{"compound": "silver copper thallium sulfide (AgCuTl₂S₄)", "space_group": "I4̄2m", "method": "SG4", "remark": "without LO-TO splitting", "highest zone-center phonon frequency [cm-1]": 290}
{"compound": "Al₃P₂As", "space_group": "Imm2", "method": "PET-OMAD-S (machine-learned potential)", "remark": "without LO-TO splitting", "highest zone-center phonon frequency [cm-1]": 428}
{"compound": "strontium gold copper arsenide (Sr₂AuCuAs₂)", "space_group": "P6̄m2", "method": "PBEsol", "remark": "without LO-TO splitting", "highest zone-center phonon frequency [cm-1]": 192}
{"compound": "titanium niobium carbide (TiNb₂C₂)", "space_group": "Immm", "method": "MACE-MPA-0 (machine-learned potential)", "remark": "without LO-TO splitting", "highest zone-center phonon frequency [cm-1]": 646}
{"compound": "CsRbLi2Zn2O4", "space_group": "C222", "system": "+2% uniaxial strain along [001], other dimensions held", "method": "r²SCAN+D3(BJ)-ATM", "remark": "without LO-TO splitting", "highest zone-center phonon frequency [cm-1]": 559}
{"compound": "SbNTe", "space_group": "P2₁/c", "method": "LDA", "remark": "without LO-TO splitting", "highest zone-center phonon frequency [cm-1]": 2330}
{"compound": "KCuCl2", "space_group": "I-42d", "system": "-1.5% biaxial strain in the (001) plane", "method": "r2SCAN", "remark": "without LO-TO splitting", "highest zone-center phonon frequency [cm-1]": 269}
{"compound": "intermetallic WTaNbAl₉", "space_group": "Fmm2", "method": "PBEsol", "remark": "without LO-TO splitting", "highest zone-center phonon frequency [cm-1]": 393}
{"compound": "SnSe", "space_group": "I4/mmm", "system": "at 2 GPa", "method": "LDA", "remark": "without LO-TO splitting", "highest zone-center phonon frequency [cm-1]": 163}
{"compound": "intermetallic TaMo₅", "space_group": "Cmmm", "system": "(001) biaxial strain, ε∥ = +2%, ε⊥ = 0", "method": "PET-OMAD-S (machine-learned potential)", "remark": "without LO-TO splitting", "highest zone-center phonon frequency [cm-1]": 241}
{"compound": "intermetallic TiRh₂Al₃", "space_group": "P4/mmm", "system": "biaxially strained by -0.75% in the (001) plane", "method": "r2SCAN", "remark": "without LO-TO splitting", "highest zone-center phonon frequency [cm-1]": 393}
{"compound": "HgZnSe2", "space_group": "P3m1", "system": "on the lattice of HgZnS2", "method": "HSE06", "remark": "without LO-TO splitting", "highest zone-center phonon frequency [cm-1]": 269}
{"compound": "antifluorite Mg₂Si", "system": "pressure: 6 GPa", "method": "PBEsol", "remark": "without LO-TO splitting", "highest zone-center phonon frequency [cm-1]": 328, "measured": "Mg2Si (Fm-3m) at ambient pressure: highest zone-centre phonon = 267 cm⁻¹ (at 300 K)"}
{"compound": "Ga₃AlNP₃", "space_group": "Pmm2", "method": "PET-MAD-S 1.6 (machine-learned potential)", "remark": "without LO-TO splitting", "highest zone-center phonon frequency [cm-1]": 527}
{"compound": "magnesium zinc telluride (MgZnTe₂)", "space_group": "P4̄m2", "system": "biaxially strained by -0.75% in the (001) plane", "method": "r²SCAN+D4", "remark": "without LO-TO splitting", "highest zone-center phonon frequency [cm-1]": 309}
{"compound": "sodium oxide (Na₂O)", "space_group": "P4₂/mnm", "method": "LDA", "remark": "without LO-TO splitting", "highest zone-center phonon frequency [cm-1]": 372}
{"compound": "InAlGa₂TeSe₃", "space_group": "Cm", "system": "biaxially strained by +1.6% in the (100) plane", "method": "HSE06+D3(BJ)", "remark": "without LO-TO splitting", "highest zone-center phonon frequency [cm-1]": 384}
{"compound": "MgAg₂GeSe₄", "space_group": "I4̄", "method": "r2SCAN", "remark": "without LO-TO splitting", "highest zone-center phonon frequency [cm-1]": 279}
{"compound": "niobium selenide (NbSe)", "space_group": "P6₃/mmc", "method": "PET-MAD-S 1.6 (machine-learned potential)", "remark": "without LO-TO splitting", "highest zone-center phonon frequency [cm-1]": 241}
{"compound": "KRhTe2", "space_group": "P-3m1", "method": "PBEsol", "remark": "without LO-TO splitting", "highest zone-center phonon frequency [cm-1]": 205}
{"compound": "LiSnBr3", "space_group": "P21/m", "method": "r²SCAN+D3(BJ)-ATM", "remark": "without LO-TO splitting", "highest zone-center phonon frequency [cm-1]": 345}
{"compound": "β-Y₂Si₂O₇", "system": "(001) biaxial strain, ε∥ = +2%, ε⊥ = 0", "method": "r2SCAN", "remark": "without LO-TO splitting", "highest zone-center phonon frequency [cm-1]": 1041}
{"compound": "Al₄PAsSb₂", "space_group": "Pmm2", "method": "r2SCAN", "remark": "without LO-TO splitting", "highest zone-center phonon frequency [cm-1]": 401}
{"compound": "BaZnAsF", "space_group": "P4/nmm", "method": "PBEsol", "remark": "without LO-TO splitting", "highest zone-center phonon frequency [cm-1]": 272}
{"compound": "C2H3AgClN", "space_group": "P21/m", "system": "at 1.5 GPa", "method": "PET-OMat-S+D3(BJ) (machine-learned potential)", "remark": "without LO-TO splitting", "highest zone-center phonon frequency [cm-1]": 3058}
{"compound": "A15 V₃As", "method": "HSE06", "remark": "without LO-TO splitting", "highest zone-center phonon frequency [cm-1]": 302}
{"compound": "intermetallic WMoPt₄", "space_group": "P4/mmm", "system": "uniaxial strain ε = +0.8% along [001]", "method": "SevenNet-l3i5 (machine-learned potential)", "remark": "without LO-TO splitting", "highest zone-center phonon frequency [cm-1]": 210}
{"compound": "AsTaO₄", "space_group": "Cmc2₁", "method": "r2SCAN", "remark": "without LO-TO splitting", "highest zone-center phonon frequency [cm-1]": 924}
{"compound": "Sn₂Ge₂STe₃", "space_group": "R3m", "system": "biaxially strained by +1.5% in the (0001) plane", "method": "r2SCAN", "remark": "without LO-TO splitting", "highest zone-center phonon frequency [cm-1]": 204}
{"compound": "scandium carbide (Sc₂C)", "space_group": "P3̄m1", "method": "LDA", "remark": "without LO-TO splitting", "highest zone-center phonon frequency [cm-1]": 487}
{"compound": "Mo₃S₃Se₂Te", "space_group": "P3m1", "system": "uniaxial strain ε = +0.8% along [11̄00]", "method": "GFN1-xTB (tight binding)", "remark": "doubtful: it relaxed to a cell whose proportions differ from the given one's by over 8%; without LO-TO splitting", "highest zone-center phonon frequency [cm-1]": 380}
{"compound": "Sr₂Rh₂GeSi", "space_group": "P4mm", "method": "PET-OMat-S (machine-learned potential)", "remark": "without LO-TO splitting", "highest zone-center phonon frequency [cm-1]": 338}